Calculations on Si: silicon with 1 Pd and 2 H added, and 1 Si removed, in charge state −1, structure bac314 with our DFT code (PBEsol) yield an E_rel (start = 0) of -0.65 eV. With band alignment (HSE06, as a correction to r²SCAN+rVV10), we obtain for a (001)-oriented surface of indium oxide bromide (InOBr) [#59] a minimum band offset relative to CdTe (HSE06) of -0.51 eV, a barrier height for electron injection from CdTe (HSE06) of -0.51 eV and a valence-band discontinuity ΔE_v seen by holes from CdTe (HSE06 hybrid functional) of 2.2 eV. Calculations on the rhombohedral yttrium oxide fluoride (0001) surface [#166] with r²SCAN+rVV10 yield a surface energy σ of 0.68 J/m^2. Calculations on HfSnO4 [#30] with DFT (r2SCAN) yield a donor level depth E_C − E_D (hydrogenic model) of 33.73 meV, a donor Bohr radius of 13.5 Å and a static relative permittivity ε_r screening a point charge of 15.6. With DFT (PBE), we obtain for the Y3Pb (211) surface [#221] a surface energy σ of 0.94 J/m^2. Calculations on BaPd2Ga2 [#139] with DFT (r2SCAN) yield a surface energy γ of the lowest-energy face in its most stable termination of 0.41 J/m^2 and a Φ (lowest-energy face, lowest-energy termination) of 2.02 eV. Calculations on YReB2 [Pnma] with r²SCAN+rVV10 yield a volume per atom of 12.6 Å³ per atom. Calculations on the Ac2Th5Si12 (0001) surface [#191] with r²SCAN+rVV10 yield a work function φ of 3.26 eV. Calculations on SiC: 4H-SiC with 3 Si added and 2 C removed, structure 4a4952 with our DFT code (PBEsol) yield an E_rel (start = 0) of 0.04 eV. With DFT (r2SCAN), we obtain for ReAlSi [#129] a calculated density of 9.91 g/cm^3, an energy above the lowest-energy combination of other phases of -126 meV per atom and a cohesive energy (E_coh) of 5.74 eV/atom. With DFT (r2SCAN), we obtain for SrCu5 [Cmcm] a heat of formation of -0.01 eV/atom. Calculations on scandium oxide hydroxide (ScO(OH)) [#62] with r²SCAN+rVV10 yield a calculated density of 3.09 g/cm^3, an energy above the lowest-energy combination of other phases of 15 meV per atom and a cohesive energy (E_coh) of 5.91 eV/atom. Measurements on ScO(OH) (orthorhombic, Cmcm) find a density of 3020 kg/m³. With DFT (r2SCAN), we obtain for AlB2-type vanadium diboride a calculated density of 5.18 g/cm^3, an energy above the lowest-energy combination of other phases of -61 meV per atom, a cohesive energy (E_coh) of 6.46 eV/atom and a total density of states (TDOS) at E_F of 0.39 per eV per atom. In the lab, it shows a density of 5.1 g/cm³ (AlB2 type, X-ray density) and a cohesive energy of 438.2 kcal/mol (derived from the formation enthalpy). With DFT (r2SCAN), we obtain for Am2O2(CN2) [P-3m1] a theoretical band gap E_g of 0.61 eV. With r²SCAN+rVV10, we obtain for Pb2(BO3)Br [#150] a maximum eigenvalue of the hole effective-mass tensor of 1.88 m₀, a splitting between the top two valence bands at the VBM of 1.00 eV, a minimum CB to CB+1 separation ΔE_min around the CBM of 1.25 eV and a minimum splitting between the top two valence bands near the VBM of 0.68 eV. With hybrid DFT (HSE06), we obtain for Ba5Nb2O10 [#36] a theoretical direct band gap of 4.22 eV. With r²SCAN+rVV10, we obtain for La3SbAs2 [#164] a calculated density of 6.12 g/cm^3, an energy above the lowest-energy combination of other phases of 14 meV per atom, a cohesive energy (E_coh) of 5.32 eV/atom and a total density of states (TDOS) at E_F of 0.06 per eV per atom. With r²SCAN+rVV10, we obtain for the TlPb2Cl7 (31-1) surface [#12] (remark: perhaps lowered by a distortion) a surface energy σ of 0.20 J/m^2. With DFT (r2SCAN), we obtain for ZnBeO2 [#33] a calculated density of 4.89 g/cm^3, an energy above the lowest-energy combination of other phases of 27 meV per atom and a cohesive energy (E_coh) of 4.99 eV/atom. Calculations on InAs grown in a hydrogen ambient (10^−1 bar, 900 °C, anion share 0.66) with Mg at a doping level of 10^19.45 cm⁻³ and given a post-growth anneal at 450 °C with VASP (PBEsol) yield a log₁₀ of the free-hole density n_h in cm⁻³ of 19.45, a log₁₀(compensating charge density/cm⁻³) of 16.71, a log₁₀ of the solubility C_sol in cm⁻³ of 20.42 and a supersaturation Δμ of -0.364 eV. With Serenity (CCSD(T)-in-PBE projector embedding), we obtain for the (CH3)(SiH3)NH molecule on a silicon–germanium surface dimer of (100)-oriented silicon strained by −1% a binding energy for nondissociative adsorption of 1.53 eV, an energy barrier for H migration of 0.772 eV, a binding energy for dissociative adsorption of 2.79 eV and an energy gain upon dissociation of 1.26 eV. Calculations on bridgmanite (MgSiO3) [Pnma] with DFT (r2SCAN) yield a volume per atom of 8.1 Å³ per atom. As measured, MgSiO3 (Pnma) has a volume of 8.12 Å³/atom (diffraction). Calculations on hydrogen at 500 °C in iridium with 100 ppm added titanium with VASP (PBEsol) yield a migration barrier of 0.513 eV, a binding energy E_b of the trap site of 0.123 eV, a common logarithm of the apparent Sieverts' law solubility coefficient in mol/(m³ √Pa) of -5.53 and a log₁₀ of the permeability Φ in mol/(m·s·Pa^0.5) of -15.40. With r²SCAN+rVV10, we obtain for YCu2 [#74] a calculated density of 6.88 g/cm^3, an energy above the lowest-energy combination of other phases of -27 meV per atom, a cohesive energy (E_coh) of 4.44 eV/atom and a total density of states (TDOS) at E_F of 0.62 per eV per atom. With r²SCAN+rVV10, we obtain for the (010) surface of PbLaO2Br [Cmcm] an EA (semi-local DFT) of 2.96 eV and a VBM depth below vacuum (semi-local functional) of 6.24 eV. With r²SCAN+D4, we obtain for ScGaS3 [P-3m1] a net magnetization of 0.00 Bohr magnetons per atom. With DFT (r2SCAN), we obtain for ScGeSbO6 [#150] a calculated density of 5.77 g/cm^3, an energy above the lowest-energy combination of other phases of 49 meV per atom and a cohesive energy (E_coh) of 5.33 eV/atom. With DFT (r2SCAN), we obtain for Li3AlTe3 [#6] a net magnetization of 0.00 Bohr magnetons per atom. With r²SCAN+rVV10, we obtain for the (011) surface of Li2BaI4 [Cccm] a valence band maximum below the vacuum level of 6.93 eV. Calculations on the Ca2NiPd (111) surface [#225] with r²SCAN+rVV10 yield a work function φ of 3.05 eV. With r²SCAN+rVV10, we obtain for PtIrCl8 [#12] a theoretical band gap E_g of 0.98 eV. With hybrid DFT (HSE06), we obtain for threefold vacancy in HfO2, 4.9 nm on 3.38 nm of SiO2 a binding energy E_bind of 0.000 eV.